Calculated properties

PET-OMAD-S (machine-learned potential) gives monoclinic GeHf₂N₄ (space group P2₁/m) (at 5 gigapascals) a volume of 14.0 Å³/atom.

DFT-r2SCAN gives spinel CuCo₂S₄ (remark: doubtful: it includes the strain energy of another functional's geometry) an energy of formation of -0.53 eV/atom.

DFT-PBE gives NaLaZr2O6 (space group P4/mmm) (at 4 GPa) a volume of 13.8 Å³/atom.

WC predicts that tetragonal Na₂HgO₂ (space group I4/mmm) ((001) biaxial strain, ε = +1.6%) (remark: doubtful) has a hole mass (harmonic mean over directions) of 1.858 m_e.

DFT-r2SCAN gives alpha-Zr (space group P63/mmc) (+3% biaxial strain in the (10-10) plane) a density of states within about 0.2 eV of the Fermi level of 0.956 states/eV per atom, a mean Fermi velocity of 3.441 10⁵ m/s, an energy relative to the unstrained cell of 22.89 meV/atom and a mean in-plane stress, positive in tension of 4.885 GPa.

CHGNet 0.3.0 (machine-learned potential) gives monoclinic ordered Ba₀.₅Sr₀.₅TiO₃ (space group Pm) ((001) biaxial strain, ε = +2.4%) a volume of 13.2 Å³/atom.

When YTaO4 (phase not stated) at ambient pressure is measured, the density is 7.5 g/cm³ (Nb-activated phosphor). DFT-PBEsol gives tetragonal YTaO₄ (space group P4̄m2) (at 6 gigapascals) a lattice constant a of 3.528 Å, a lattice constant c of 5.244 Å, a density of 8.495 g/cm³, a mean distance to the nearest neighbour of 2.094 Å, a shortest distance from Ta to its first shell of neighbours of 2.025 Å and a longest distance from Ta to its first shell of neighbours of 2.233 Å.

SCAN gives β-NaS (+3% biaxial strain in (112̄0), no Poisson relaxation) a mean electron mass of 0.52 m_e.

SevenNet-l3i5 (machine-learned potential) gives orthorhombic ordered Mg₀.₄Hg₀.₆O (space group Imm2) a bulk modulus of 91 GPa.

DFT-PBEsol predicts that rhombohedral LiZn₅O₃F₅ (space group R3m) has a mean electron mass of 0.33 m_e.

DFT-PBE gives CsGeI2Br (space group Pmmm) (at 2 GPa) a volume of 36.9 Å³/atom.

DFT-r2SCAN gives Ag2Mg2CO (space group R3m) a computed band gap of 0.00 eV.

PBE+D3(BJ) gives trigonal ZrSSe (space group P3m1) (at the lattice parameters of SnSSe) a bulk modulus of 31 GPa.

vdW-DF-C09 gives orthorhombic Cd₃Sn₅O₈ (space group Fmm2) a density of states within about 0.4 eV of the Fermi level of 0.136 states/eV per atom.

DFT-PBEsol gives a nanosheet of ordered Hf₀.₅Zr₀.₅S₂ (under an in-plane biaxial strain of +1%) an ionization energy of 6.41 eV.

DFT-PBEsol gives a nanosheet of Ag₃Ga₃S₂Se₄ an energy of formation of -0.27 eV/atom.

Experiment gives ZrSiO4 (phase not stated) a density of 4.69 g/cm³. DFT-PBE predicts that cubic ZrSiO₄ (space group F4̄3m) has a lattice constant a of 8.282 Å, a density of 2.143 g/cm³ and a mean distance to the nearest neighbour of 1.686 Å.

DFT-PBEsol gives rhombohedral ordered Ga₀.₇₅Al₀.₂₅Bi (space group R3m) (at the lattice parameters of Ga₃AlSb₄) (remark: doubtful) a density of states within about 0.2 eV of the Fermi level of 0.046 states/eV per atom.

WC predicts that KLaRu2Se6 (space group P4/mmm) (remark: doubtful: it includes the strain energy of another functional's geometry) has an energy of formation of -0.60 eV/atom.

DFT-r2SCAN predicts that Ta4WN5 (space group P-6m2) has an energy of formation of -1.10 eV/atom.

SevenNet-0+D3(BJ) (machine-learned potential) predicts that rhombohedral ordered Ga₀.₅Al₁.₅O₃ (space group R32) has an energy relative to the R3 order of 6.654 meV/atom.

DFT-PBE predicts that SrBeTiPb2 (space group P4/nmm) (on the lattice of CaBeTiPb2) (remark: doubtful) has a density of states within about 0.2 eV of the Fermi level of 0.552 states/eV per atom.

DFT-PBEsol gives CsBaBr3 (space group Pnma) a hole mass (harmonic mean over directions) of 1.496 m_e, a shear modulus (Hill average) of 6.25 GPa, a Young's modulus (Hill average) of 16.42 GPa, a Poisson's ratio (Hill average) of 0.314 and a longitudinal speed of sound in a polycrystal of 2.330 km/s.

DFT-PBEsol gives tetragonal ordered Ga₀.₂₅In₀.₂₅Al₀.₅N (space group P4/mmm) (at 8 gigapascals) a change in volume of -3.299 %.

DFT-PBE gives L10 AuAg (space group P4/mmm) (-0.5% biaxial strain in the (100) plane) a lattice constant c of 4.190 Å, a density of 14.27 g/cm³, a mean distance to the nearest neighbour of 2.896 Å, a shortest distance from Ag to its first shell of neighbours of 2.896 Å, a longest distance from Ag to its first shell of neighbours of 2.936 Å and a strain normal to the (100) plane of 0.466 %.

DFT-PBE predicts that orthorhombic Ba₂CuCrF₈ (space group Fmmm) ((100) biaxial strain, ε = -0.75%) has a volume of 17.3 Å³/atom.

DFT-PBE gives rhombohedral ordered Sn₁.₅Ge₁.₅As₄ (space group R3) (remark: doubtful: the gap is so narrow that the bands may be crossed or inverted) a computed smallest direct gap of 0.076 eV.

When CdZnSe2 (alloy, F-43m) is measured, the band gap is 2.1 eV (experimental value quoted from Adachi's 2009 compilation). PBE+D3(BJ) predicts that CdZnSe2 (space group P-4m2) has a computed smallest direct gap of 0.783 eV.

DFT (LDA) gives a nanosheet of MnPTe₃ a mean distance to the nearest neighbour of 2.493 Å, a height between the outermost atoms of 3.085 Å, a lattice constant a of 6.610 Å and a mean distance from the Te site to its first shell of neighbours of 2.569 Å.

DFT (LDA) gives tetragonal Li₃Ti₂Zn₃ (space group P4mm) (at the lattice parameters of Li₃Mn₂Zn₃) a net moment of 0.00 μB/atom.

PET-OMat-S+D3(BJ) (machine-learned potential) predicts that tetragonal Sc₂AlN₃ (space group I4/mmm) ((110) biaxial strain, ε = +2.4%) has a volume of 10.8 Å³/atom.

r2SCAN+rVV10 gives orthorhombic TiNiAl₄ (space group Amm2) a density of states within about 0.2 eV of the Fermi level of 0.496 states/eV per atom.